Sn4Cd2Se3Te3 (space group P2/m), at 4 GPa / PET-OMat-S (machine-learned potential) / volume: 27 Å³/atom
LiAlNb2O6 (lithium aluminum niobium oxide) (space group Pmm2, orthorhombic), at 2 GPa / MACE-MPA-0 (machine-learned potential) / volume: 12 Å³/atom
GeSi2 (space group P-3m1, trigonal), -2% biaxial strain in the (0001) plane / GFN1-xTB (tight binding) / volume: 22 Å³/atom
MgAg4Cd2Sn intermetallic (space group R-3m, rhombohedral), -1.5% uniaxial strain along [0001] / DFT (PBE) / volume: 20 Å³/atom
Li3VO4 (space group Pnma) / PET-OMat-S+D3(BJ) (machine-learned potential) / volume: 11 Å³/atom; vs experiment: Li3VO4 (Pmn21): volume = 10.65 Å³/atom (diffraction)
α-tungsten semicarbide (space group P-3m1, trigonal), +1.6% biaxial strain in the (0001) plane / r2SCAN meta-GGA / volume: 13 Å³/atom
CsHClF (space group Ima2, orthorhombic), -1% biaxial strain in the (010) plane / DFT (PBEsol) / volume: 24 Å³/atom
Hf3Si3N8 (space group P-6, hexagonal) / MACE-MPA-0 (machine-learned potential) / volume: 13 Å³/atom